First-principles data

DFT (PBEsol) predicts that Cd substituting for Li in LiNi2Tl (P63/mmc) (1 in 6) has an a-axis length of 4.220 Å, a lattice parameter c of 7.513 Å, an average distance from the dopant site to its 6 nearest neighbors of 2.551 Å and a relative change in volume per atom of 2.330 %. DFT (PBEsol) predicts that In substituting for Ag in NaAg2 (P6/mmm) (1 in 18) has an a-axis length of 4.872 Å, a lattice parameter c of 2.811 Å, an average distance from the dopant site to its 11 nearest neighbors of 3.032 Å and a relative change in volume per atom of 1.049 %. DFT (PBE) gives a thin film exposing the (100) face of SnAlY2Ge2 (about 10 Å thick (on the ordered crystal's own axes)) an a-axis length of 4.250 Å, a length of lattice vector b of 6.016 Å, a mean nearest-neighbour (NN) spacing of 2.862 Å and a separation of the outermost nuclei along the surface normal of 8.432 Å. DFT (PBEsol) gives Ti3S4 (P63/m) an a-axis length of 9.385 Å, a lattice parameter c of 3.340 Å, a mass density of 3.543 g cm⁻³, a mean nearest-neighbour (NN) spacing of 2.401 Å and a shortest interatomic distance of 2.393 Å. As measured, Ti3S4 (R-3m) has a density of 3.82 g/cm³ (X-ray density, X-ray powder diffraction). PBE+D3(BJ) gives W-site Ta (Ta_{W}) (site 4 of 4) in ordered WS0.75Se1.25 (P3m1) (1 in 12) an a-axis length of 3.242 Å, a lattice parameter c of 24.93 Å, an average distance from the dopant site to its 6 nearest neighbors of 2.555 Å and a relative change in volume per atom of 0.412 %. DFT (PBEsol) gives CaBaZr2O6 (P4/mmm) an a-axis length of 4.146 Å, a lattice parameter c of 8.286 Å, a mass density of 5.316 g cm⁻³, a mean nearest-neighbour (NN) spacing of 2.229 Å and an average nearest-neighbor distance around Ca (CN = 12) of 2.890 Å. DFT (PBE) predicts that PtCo2Fe3 (P4/mmm) has an a-axis length of 2.763 Å, a lattice parameter c of 9.678 Å, a mass density of 10.80 g cm⁻³, a mean nearest-neighbour (NN) spacing of 2.493 Å and a shortest interatomic distance of 2.431 Å. DFT (PBEsol) predicts that ordered Sn0.3Ge0.7 (Cm) has an a-axis length of 7.244 Å, a length of lattice vector b of 4.182 Å and a lattice parameter c of 17.54 Å. PBE+D3(BJ) predicts that Bi2SO5 (Aem2) has an a-axis length of 11.26 Å, a length of lattice vector b of 16.27 Å and a lattice parameter c of 5.501 Å. DFT (PBEsol) gives N-site C (C_{N}) (next to 1 Sc and 5 Ti) in Ti3ScN4 (Cmmm) (12.5% C) an a-axis length of 6.057 Å, a length of lattice vector b of 8.556 Å, a lattice parameter c of 3.021 Å, an average distance from the dopant site to its 6 nearest neighbors of 2.128 Å and a relative change in volume per atom of 0.871 %. DFT (PBEsol) predicts that La-site Zr (Zr_{La}) in lanthanum copper oxyselenide (P4/nmm) (1 in 8) has an a-axis length of 3.985 Å, a lattice parameter c of 8.627 Å, an average distance from the dopant site to its 4 nearest neighbors of 2.063 Å and a relative change in volume per atom of -1.727 %. r2SCAN meta-GGA predicts that Al2Ru4NbTi (P4/mmm) has an a-axis length of 4.316 Å and a lattice parameter c of 6.108 Å. DFT (PBE) predicts that NiFeB2 (Pmn21) has an a-axis length of 3.072 Å, a length of lattice vector b of 5.201 Å, a lattice parameter c of 3.963 Å, a mass density of 7.140 g cm⁻³, a mean nearest-neighbour (NN) spacing of 1.967 Å and an average nearest-neighbor distance around Ni (CN = 7) of 2.167 Å. DFT (PBEsol) gives löllingite (iron diarsenide) an a-axis length of 5.251 Å, a length of lattice vector b of 5.912 Å and a lattice parameter c of 2.842 Å. Measurements on it find a = 5.301, b = 5.986, c = 2.882 Å (diffraction, on the paper's own axes). DFT (PBE) gives S-site As (As_{S}) (next to 2 Ga and 1 Ge) in Ga4GeS8 (C2/m) (1 in 24) an a-axis length of 17.56 Å, a length of lattice vector b of 3.617 Å, a lattice parameter c of 12.72 Å, an average distance from the dopant site to its 3 nearest neighbors of 2.505 Å and a relative change in volume per atom of -1.608 %. PBE+D3(BJ) gives Bi3SbTe6 (Cm) an a-axis length of 20.28 Å, a length of lattice vector b of 4.356 Å, a lattice parameter c of 7.553 Å, a mass density of 7.596 g cm⁻³, a mean nearest-neighbour (NN) spacing of 3.069 Å and a lattice angle β of the conventional cell of 97.09 deg. DFT (PBEsol) predicts that N-site C (C_{N}) in ordered Ga0.25Al0.75N (P-43m) (12.5% C) has an a-axis length of 4.438 Å, an average distance from the dopant site to its 4 nearest neighbors of 1.952 Å and a relative change in volume per atom of 2.112 %. DFT (PBEsol) gives As-site Si (Si_{As}) in proustite silver thioarsenite (1 in 4) an a-axis length of 10.24 Å, a lattice parameter c of 9.284 Å, an average distance from the dopant site to its 3 nearest neighbors of 2.213 Å and a relative change in volume per atom of -1.853 %. DFT (PBE) gives Pt-site Pd (Pd_{Pt}) (9-fold site) in Al3Pt2Nb (Pmc21) (12.5% Pd) an a-axis length of 4.154 Å, a length of lattice vector b of 8.272 Å, a lattice parameter c of 5.481 Å, an average distance from the dopant site to its 9 nearest neighbors of 2.764 Å and a relative change in volume per atom of 0.038 %. r2SCAN meta-GGA predicts that Li2In2SeS3 (C2) has an a-axis length of 12.72 Å, a length of lattice vector b of 5.746 Å, a lattice parameter c of 5.807 Å and a lattice angle β of the conventional cell of 116.9 deg. r2SCAN meta-GGA gives Al-site Sn (Sn_{Al}) (next to 1 Bi and 3 Sb) in Al3GaSb3Bi (Pmm2) (1 in 12) an a-axis length of 4.422 Å, a length of lattice vector b of 8.864 Å, a lattice parameter c of 6.262 Å, an average distance from the dopant site to its 4 nearest neighbors of 2.866 Å and a relative change in volume per atom of 2.364 %. DFT (PBE) predicts that As-site Se (Se_{As}) in In2Al2PAs2Sb (Pmm2) (12.5% Se) has an a-axis length of 4.265 Å, a length of lattice vector b of 8.518 Å, a lattice parameter c of 6.042 Å, an average distance from the dopant site to its 4 nearest neighbors of 2.697 Å and a relative change in volume per atom of 1.228 %. DFT (PBE) gives Si-site In (In_{Si}) (next to 4 Si) in ordered Sn0.25Si0.75 (P-6m2) (1 in 24) an a-axis length of 4.068 Å, a lattice parameter c of 13.58 Å, an average distance from the dopant site to its 4 nearest neighbors of 2.570 Å and a relative change in volume per atom of 1.723 %. DFT (PBE) gives Pb-site In (In_{Pb}) in rock-salt lead telluride (1 in 16) an a-axis length of 6.548 Å, an average distance from the dopant site to its 6 nearest neighbors of 3.228 Å and a relative change in volume per atom of -0.648 %.